Simulation summary

* M'-type TaYO4: PW91 E_f -3.49 eV atom⁻¹ [experiment: formation enthalpy -2067 kJ/mol (M' monoclinic, powder, 298 K, oxide melt solution calorimetry with literature oxide enthalpies)]